Calculated properties

At the PET-OMAD-S (machine-learned potential) level, MgZr2 in C2/m shows a V/N of 22.4 A^3/atom. According to LDA, monoclinic V2CdCl6 in #12 (remark: not the ground state; doubtful) has a hole effective mass (harmonic mean over directions) of 4.862 m_0. At the PET-OMat-S (machine-learned potential) level, orthorhombic NbW in #67 shows an E_f of -0.03 eV atom⁻¹. According to HSE06, orthorhombic Nb3Mn in #65 has a lowest optical phonon frequency at Γ (imaginary shown as negative) of 111.7 cm-1. At the GFN1-xTB (tight binding) level, rhombohedral graphite (C) in R-3m (-2.4% biaxial strain in the (0001) plane) shows a V/N of 8.2 A^3/atom. In experiments on unstrained C (R-3m), the volume is 8.74 Å³/atom (diffraction). At the TPSS level, rhombohedral ordered Ga0.2In0.8As0.6Sb0.4 in #160 (remark: doubtful: it includes the strain energy of another functional's geometry) shows an E_f of -0.15 eV atom⁻¹. At the r2SCAN level, tetragonal CoRuAg in #107 shows a V/N of 14.0 A^3/atom. At the PET-OMat-S (machine-learned potential) level, cubic YCo4Ga in #216 (ε = -3% along [001], all other strain components zero) (remark: without LO-TO splitting) shows a top zone-centre optical mode of 321 cm-1. At the PBEsol level, tetragonal AgReO4 in #88 (remark: without LO-TO splitting) shows a top zone-centre optical mode of 913 cm-1. When it is measured, the highest zone-centre phonon is 943 cm⁻¹ (powder, Raman). At the rVV10 level, monoclinic ordered AlTeBr0.5I0.5 in #8 (remark: without LO-TO splitting) shows a top zone-centre optical mode of 405 cm-1. At the RPA@r2SCAN level, Y3Te2Se in P-3m1 (remark: doubtful: it includes the strain energy of another functional's geometry) shows an E_f of -1.66 eV atom⁻¹. At the LMBJ level, hexagonal ordered Ge0.5Si0.5C in #187 shows a calculated direct gap Eg,dir of 2.306 eV. At the r2SCAN level, trigonal La3In2Ga in #164 (-0.75% [11-20] uniaxial strain) shows a lowest optical phonon frequency at Γ (imaginary shown as negative) of 59.07 cm-1. At the WC level, Zr2InN MAX phase (+1.5% biaxial strain in (0001), no Poisson relaxation) shows an average DOS within approximately ±0.2 eV of the Fermi level of 0.445 states/eV per atom. According to vdW-DF-cx, orthorhombic MgMn2O3 in #71 (remark: not the ground state) has a total magnetic moment per atom of 1.62 μ_B/atom. According to PBEsol, rhombohedral Rh2Cu3 in #166 has an E_f of 0.05 eV atom⁻¹. At the GFN1-xTB (tight binding) level, orthorhombic ordered Si0.5Ge0.125Sn0.375 in #25 shows a G_VRH of 25.05 GPa, a Hill-averaged Young's modulus of 67.29 GPa, a ν_VRH of 0.343, an empirically estimated Vickers hardness of 3.782 GPa, a longitudinal sound velocity vl (polycrystalline) of 4.896 km s⁻¹ and a transverse acoustic velocity vT in polycrystalline form of 2.392 km s⁻¹. At the PBEsol level, tetragonal K2GaH5 in #123 shows a V/N of 14.9 A^3/atom. According to PBEsol, Na3LiH4S4 in P1 (on the lattice of Na3LiH4Se4) (remark: without LO-TO splitting) has a top zone-centre optical mode of 2565 cm-1. At the HISS level, orthorhombic Ti2TaMo3 in #65 (+2% [100] uniaxial strain) shows a lowest optical phonon frequency at Γ (imaginary shown as negative) of 110.6 cm-1. According to PET-OMat-S (machine-learned potential), triclinic ordered InAl0.5Ga0.5BN3 in #1 has a V/N of 11.5 A^3/atom. According to SCAN, trigonal Mg2ZnO3 in #156 (external pressure of 12 GPa) has a calculated direct gap Eg,dir of 3.147 eV. At the mBJ level, orthorhombic ordered CaTe0.2Se0.8 in #71 (external pressure of 1.5 GPa) shows a calculated E_gap of 2.40 eV. At the DD-r2SCANH level, YGaAl2N4 in Pmm2 shows a calculated direct gap Eg,dir of 4.178 eV. According to PBEsol, CaZn3O4 in Amm2 has a calculated direct gap Eg,dir of 1.229 eV. At the SG4 level, monoclinic In5N2PSbAs in #8 shows a calculated E_gap of 0.00 eV. According to PBEsol, InAl2N3 in I-4m2 (+1% biaxial strain in the (001) plane) has a static k value of 10.2. At the mBEEF level, tetragonal YTi2Mn3 in #123 (remark: doubtful: the cell isn't fully relaxed) shows an E_f of -0.04 eV atom⁻¹. At the r2SCAN level, BaPdSb in P-6m2 shows an average DOS within approximately ±0.2 eV of the Fermi level of 0.627 states/eV per atom, an avg. Fermi velocity vF of 4.684 10⁵ m/s, a direction-averaged Drude plasma frequency of 4.156 eV, an in-plane Drude plasma frequency of 4.984 eV, a free-carrier plasma energy in the c direction of 1.468 eV and a ρ0λ averaged over transport directions of 19.23 10⁻¹⁶ Ω m². According to HSE06, hexagonal Ca3NAs in #194 has a calculated E_gap of 1.16 eV. At the r2SCAN level, Zn3Ga3SbAs2S3 in Cm shows a V/N of 22.3 A^3/atom. According to r2SCAN+SOC, tetragonal MnS in #119 has a calculated E_gap of 2.28 eV.